DFT results

Q: What does r2SCAN+rVV10 give for ordered Sr0.5Ca0.5IrIn4 in No. 25 (remark: doubtful: it includes the strain energy of another functional's geometry)?
A: The formation energy is -0.47 eV/atom.

Task: estimate the SG4 result for V2Ti2Si3 in No. 12 (remark: doubtful: it includes the strain energy of another functional's geometry).
Answer: formation energy -0.56 eV/atom

Q: What does rVV10 give for AlInS3 in No. 36?
A: The formation energy is -0.95 eV/atom.

Q: What does PET-MAD-S 1.6 (machine-learned potential) give for ordered Ga0.2In0.8As0.1P0.3Sb0.6 in No. 6?
A: The formation energy is -0.25 eV/atom.

Task: estimate the SevenNet-0 (machine-learned potential) result for Rh8RuOs in No. 10.
Answer: formation energy 0.04 eV/atom

In experiments on ZrTe2 (P-3m1), the formation enthalpy is -294.1 kJ/mol, or -1.016 eV/atom (powder, 298.15 K, fluorine combustion calorimetry).
Q: What does r²SCAN give for zirconium ditelluride in No. 12?
A: The formation energy is -0.96 eV/atom.

Task: estimate the r²SCAN result for In3Ga2Te5 in C2/m.
Answer: formation energy -0.32 eV/atom

Q: What does r²SCAN give for Ni5Rh3Ag in No. 42?
A: The formation energy is 0.13 eV/atom.

Task: estimate the rVV10 result for a sheet of CoTeS in P3m1 (1 layer).
Answer: formation energy -0.14 eV/atom

Q: What does optB88-vdW give for ordered Hf0.5Zr0.5STe in No. 10 (remark: doubtful: it includes the strain energy of another functional's geometry)?
A: The formation energy is -1.37 eV/atom.

Task: estimate the HSE06 result for Al14CdCaSr4 in No. 121 (remark: doubtful: it includes the strain energy of another functional's geometry).
Answer: formation energy -0.21 eV/atom

Q: What does rev-vdW-DF2 give for Sb2STe2 in No. 10?
A: The formation energy is -0.16 eV/atom.

Task: estimate the r²SCAN result for ordered AlP0.8Sb0.2 in No. 44.
Answer: formation energy -0.61 eV/atom

Q: What does HSE06 give for Mg4La4BiSb3O2 in Amm2?
A: The formation energy is -1.46 eV/atom.

Task: estimate the PET-MAD-S 1.6 (machine-learned potential) result for Sc3PdGa2 in P4/mmm.
Answer: formation energy -0.72 eV/atom

Q: What does AM05 give for PdRhLaSi2 in No. 119 (remark: doubtful: it includes the strain energy of another functional's geometry)?
A: The formation energy is -0.99 eV/atom.

Task: estimate the MACE-MPA-0+D3(BJ) (machine-learned potential) result for ordered AuInTe1.75Se0.25 in No. 8.
Answer: formation energy -0.18 eV/atom

Task: estimate the MS-PBEl result for GaRhLa in No. 189 (remark: doubtful: it includes the strain energy of another functional's geometry).
Answer: formation energy -0.82 eV/atom

Task: estimate the rVV10 result for Ti2Pt2S3Se5 in Pm.
Answer: formation energy -0.77 eV/atom

Task: estimate the optB86b-vdW result for a 2D form of ReMo2WSe8 in No. 6 (1 layer) (remark: doubtful: it includes the strain energy of another functional's geometry).
Answer: formation energy -0.41 eV/atom

Task: estimate the WC result for RuSn4P4 in No. 1 (remark: doubtful: it includes the strain energy of another functional's geometry).
Answer: formation energy -0.18 eV/atom

As measured, Bi2O2Se (I4/mmm) has a formation enthalpy of -438 kJ/mol (give or take 0.035, at 298 K, from decomposition pressures).
Q: What does SevenNet-l3i5+D3(BJ) (machine-learned potential) give for bismuth oxyselenide in No. 15?
A: The formation energy is -0.97 eV/atom.

Q: What does GGA-PBEsol give for AlZnPtRu in No. 216?
A: The formation energy is -0.61 eV/atom.

Q: What does vdW-DF3-opt2 give for HfCu2S2Se in No. 12 (remark: doubtful: it includes the strain energy of another functional's geometry)?
A: The formation energy is -0.89 eV/atom.